| crystal | space group | theory | calculated band gap E_g [eV] | observed |
|---|---|---|---|---|
| Bi₅Ge₂O₁₂ | C2/m | HSE06 | 0.77 | - |
| CuBS2 | I-42d | GW (G₀W₀@r2SCAN) | 2.88 | optical gap = 3.61 eV (at an unstated temperature, by diffuse reflectance, on a powder) |
| NaCeF₄ | I4₁/amd | HSE06 | 4.61 | - |
| FrPoF₆ | R3̄m | HSE06 | 1.58 | - |